{"compound": "intermetallic HfZrNi₄Cu₆", "space_group": "No. 71", "method": "DFT-r2SCAN", "volume [Å3/atom]": 13.0}
{"compound": "intermetallic SrAlPd₂Ga", "space_group": "No. 119", "system": "fixed SrMgPd₂Ga cell", "method": "DFT-r2SCAN", "mean nearest-neighbour (NN) spacing [Å]": 2.712, "average Al-site bond length (4 nearest neighbors) [Å]": 2.553}
{"compound": "intermetallic BaLi₃", "space_group": "No. 47", "method": "DFT-HSE06", "theoretical bandgap [eV]": 0.00}
{"compound": "cubic perovskite CaSnO3", "space_group": "Pm-3m", "method": "PET-MAD-S 1.6 (machine-learned potential)", "volume [Å3/atom]": 13.0, "lab value": "volume 10.97 Å³/atom (diffraction)"}
{"compound": "Ga₂Al₂N₃P", "space_group": "No. 156", "system": "uniaxial strain ∥ [1-100]: +2.4%, transverse dimensions constant", "method": "DFT-PBEsol", "mean nearest-neighbour (NN) spacing [Å]": 1.991, "minimum first-shell distance around P [Å]": 2.216, "distance from P to its farthest first-shell neighbor [Å]": 2.393}
{"compound": "intermetallic HfNbMo₂", "space_group": "No. 6", "method": "PET-OMat-S (machine-learned potential)", "remark": "without LO-TO splitting", "highest phonon wavenumber at q = 0 (without LO–TO splitting) [cm^-1]": 210}
{"compound": "BaNb₂O₆ (barium niobium oxide)", "space_group": "No. 12", "method": "DFT-HSE06", "theoretical direct band gap [eV]": 5.215, "lab value": "BaNb2O6 (C2221): band gap 3.84 eV (powder, diffuse reflectance)"}
{"compound": "Sr2Y", "space_group": "I4/mmm", "system": "on the lattice of Sr2Ca", "method": "HISS", "theoretical bandgap [eV]": 0.00}
{"compound": "GaS (gallium sulfide)", "space_group": "No. 166", "system": "-0.5% axial strain in the [0001] direction", "method": "TASK", "theoretical bandgap [eV]": 2.60, "lab value": "GaS (3-layer polytype, R-3m): band gap 2.55 eV (film, room-temperature photoluminescence)"}
{"compound": "GeSi₇", "space_group": "No. 35", "method": "DFT-PBEsol", "θD from elastic constants [K]": 489.1}
{"compound": "bismuthinite (Bi₂S₃)", "space_group": "No. 62", "method": "rVV10", "remark": "without LO-TO splitting", "highest phonon wavenumber at q = 0 (without LO–TO splitting) [cm^-1]": 279}
{"compound": "FrK₃I₄ (francium potassium iodide)", "space_group": "No. 65", "method": "DFT-PBEsol", "remark": "without LO-TO splitting", "highest phonon wavenumber at q = 0 (without LO–TO splitting) [cm^-1]": 116}
{"compound": "Na₂SnZrS₄ (sodium tin zirconium sulfide)", "space_group": "No. 10", "system": "fixed Na₂SnZrSe₄ cell", "method": "r2SCAN0", "theoretical direct band gap [eV]": 1.801}
{"compound": "W₂Mo₂Se₇S", "space_group": "No. 1", "method": "r2SCAN+D3(BJ)", "highest Γ-point phonon frequency of the simulation cell [cm^-1]": 390.1, "enthalpy of mixing ΔH_mix from the Cm end members WMoSe₄ and WMoS₄ [meV per atom]": 0.054}
{"compound": "ZnInGaSnN₄", "space_group": "No. 6", "method": "PET-OMat-S (machine-learned potential)", "isotropic shear modulus μ (Hill approximation) [GPa]": 68.02, "isotropic Young's modulus in the Voigt–Reuss–Hill (VRH) scheme [GPa]": 173.7, "highest Γ-point phonon frequency of the simulation cell [cm^-1]": 630.0, "enthalpy of mixing ΔH_mix from the Pmm2 end members ZnGa₂SnN₄ and ZnIn₂SnN₄ [meV per atom]": 6.676, "ν (Hill average)": 0.277, "longitudinal sound velocity vl (polycrystalline) [km s⁻¹]": 5.906}
{"compound": "MoSi2-type Au₂Al", "space_group": "No. 139", "system": "+1% (001) biaxial strain, out-of-plane dimension fixed", "method": "DFT-PBEsol", "remark": "without LO-TO splitting", "highest phonon wavenumber at q = 0 (without LO–TO splitting) [cm^-1]": 185}